GeZrO4 [P21/m] / PBEsol (remark: doubtful) / directional harmonic mean hole mass ⟨1/m_h*⟩⁻¹: 2.843 m_e
CsCNS [Pnma], +1% biaxial strain in the (001) plane, other dimensions held / PBE+D3(BJ) / electron band mass: 0.90 m_e
ZrTaSiN [R3m], on the lattice of ZrVSiN / LDA / average nearest-neighbor distance ⟨d_NN⟩: 2.238 Å / mean distance d_avg of the 3 nearest atoms from the Ta site: 2.093 Å
Nb2MoN3 [P-6m2], under uniaxial strain of +3% in the [1-100] direction / MACE-MPA-0 (machine-learned potential) / energy relative to the unstrained structure: 9.539 meV per atom / σ_uniaxial (tensile > 0): 9.287 GPa
MnTiO4 [Cmmm] / LDA / longest O bond length in the first coordination shell: 1.971 Å
elemental selenium (Se) [P3121] / PBE+D4 / calculated direct gap E_g,dir: 0.473 eV [measured: smallest direct gap 1.95 eV (at an unstated temperature)]
NbSn2S6 [P-3m1], under 4 GPa / rVV10 / density of states within about 0.2 eV of the Fermi energy: 0.272 states/eV per atom
NbWMoSi6 [Fmm2], (001) in-plane biaxial strain of -1.2% / r2SCAN / density of states within about 0.2 eV of the Fermi energy: 0.261 states/eV per atom / energy relative to the unstrained structure: 7.332 meV per atom / mean in-plane stress (negative in compression): -7.196 GPa
MgCuNF [P3m1] / r2SCAN / density of states within about 0.2 eV of the Fermi energy: 1.110 states/eV per atom / average electron speed at the Fermi level: 1.261 10⁵ m/s
tungsten(IV) selenide (WSe2), 2D sheet / PBE / lowest Γ-point phonon frequency excluding acoustic modes (imaginary reported as negative): 167.9 cm-1
In5Sn [R32], +1% biaxial strain in the (0001) plane / SevenNet-l3i5 (machine-learned potential) (remark: doubtful: it relaxed to a cell whose proportions differ from the given one's by over 8%) / average volume per atom: 27.8 Å³ per atom
Ge3N4 [P31c] / PET-MAD-S 1.6 (machine-learned potential) / ΔE_f: -0.19 eV per atom [measured: Ge3N4 (phase not stated): formation enthalpy -15.7 kcal/mol (298 K)]
Cd3ZnTe4 [P-43m] / PBEsol (remark: without LO-TO splitting) / top zone-centre optical mode: 166 cm-1
HfGe2Si3N8 [Pm], +1.6% biaxial strain in the (100) plane, other dimensions held / PBEsol / calculated bandgap energy: 2.52 eV
VPt2S6, 2D sheet / PBE / density of states within about 0.2 eV of the Fermi energy: 0.409 states/eV per atom / DOS spin polarization near E_F: 98.67 % / maximum local spin moment: 1.030 Bohr magnetons
InAlPSb [Pm] / PBE (remark: doubtful: it includes the strain energy of another functional's geometry) / ΔE_f: -0.20 eV per atom